DFT results

At the MACE-MPA-0 (machine-learned potential) level, rhombohedral YNbC2 (space group R-3m) shows an elastic tensor component C44 of 122.3 GPa.
At the GW (G0W0 from PBE) level, BAlN2 (space group P-4m2) shows a calculated band-gap energy of 4.51 eV.
According to SevenNet-0 (machine-learned potential), HfVN2 (space group P4/mmm) has an elastic tensor component C44 of 36.98 GPa, a VRH Poisson's ratio of 0.406, a polycrystalline P-wave velocity of 5.979 km s⁻¹, a polycrystalline transverse sound velocity of 2.375 km s⁻¹ and a Debye temperature ΘD from the average sound velocity of 365.6 K.
At the PBEsol level, tetragonal Ag4Cd2CS2 (space group P4/mmm) (at 1.5 GPa) shows a volume per atom of 16.7 A^3/atom.
According to HSE06@PBE, monoclinic GaAlO3 (space group C2/m) (+1.8% shear strain between [010] and [001]) has a calculated band-gap energy of 5.17 eV. In the lab, GaAlO3 (alloy, R-3c) shows a band gap of 6.45 eV (film, XPS energy-loss onset).
At the PBEsol level, monoclinic Ba2SrTi3O9 (space group Pm) (+2.4% biaxial strain in the (001) plane, other dimensions held) shows a calculated direct gap Eg,dir of 2.469 eV.
At the PBEsol level, monoclinic Sn6SSe3Te2 (space group C2/m) (+2.4% biaxial strain in the (001) plane, other dimensions held) shows a strain energy of 11.44 meV/atom and an average of the two in-plane principal stresses (tension taken as positive) of 2.644 GPa.
According to r2SCAN+D3(BJ), C (space group Fd-3m) (+0.5% biaxial strain in the (111) plane) has a calculated band-gap energy of 4.31 eV. As measured, unstrained C (diamond, Fd-3m) has a band gap of 5.47 eV.
According to PBE+D4, tetragonal InBiOTe (space group P4/nmm) has a ΔHf of -0.55 eV atom⁻¹.
At the PET-MAD-S 1.6 (machine-learned potential) level, rhombohedral LaY4N5 (space group R-3m) shows a volume per atom of 15.4 A^3/atom.
According to PBEsol, rhombohedral ScBi2FeO6 (space group R3) has a calculated band-gap energy of 0.84 eV.
According to PET-OMat-S (machine-learned potential), rhombohedral NbMo (space group R-3m) has a ΔHf of 0.27 eV atom⁻¹.
According to PBE, Pb4S3Se (space group P2/c) has an E − E(I4/mmm ordering) of -2.950 meV/atom.
At the LDA level, Re2MoO9 (space group P4/mmm) (+3% biaxial strain in the (110) plane) shows a volume per atom of 13.7 A^3/atom.
According to PBE, trigonal LuMn2Sb2 (space group P-3m1) has a near-Fermi-level density of states (DOS, window half-width ≈ 0.2 eV) of 0.595 states/eV per atom and a maximum spin magnetic moment on a single atom of 3.963 Bohr magnetons.
At the MACE-MPA-0 (machine-learned potential) level, trigonal Zn3S2Se (space group P3m1) shows a volume per atom of 21.3 A^3/atom.
According to PBEsol, orthorhombic MgZn2S2Se (space group Imm2) has a calculated direct gap Eg,dir of 2.003 eV.
At the HSE06@PBE level, orthorhombic ordered YTa0.5Nb0.5O4 (space group C222) (at 6 GPa) shows a calculated direct gap Eg,dir of 4.090 eV.
According to PBEsol, InTaO4 (space group Cmmm) (on the lattice of InVO4) has a calculated direct gap Eg,dir of 2.585 eV.
According to LDA, orthorhombic TiSi (space group Cmmm) (+4.5% biaxial strain in the (001) plane) (remark: without LO-TO splitting) has a highest optical phonon frequency at Γ of 359 1/cm.
At the PET-MAD-S 1.6 (machine-learned potential) level, orthorhombic MgHfZr2 (space group Pmm2) shows a ΔHf of 0.09 eV atom⁻¹.
According to vdW-DF-C09, tetragonal NbRu (space group P4/mmm) (at 10 GPa) (remark: doubtful: the average over energy may be far from the value at the Fermi level itself, and can even change the other way) has a near-Fermi-level density of states (DOS, window half-width ≈ 0.2 eV) of 1.121 states/eV per atom.
According to LDA (VWN), hexagonal WSTe (space group P-6m2) (+3.6% uniaxial strain along [11-20]) (remark: doubtful: it includes the strain energy of another functional's geometry) has a strain energy of 18.00 meV/atom.
According to PBEsol, rhombohedral Mg3Al2O6 (space group R3m) (at 4 GPa) has a volumetric strain of -2.332 %.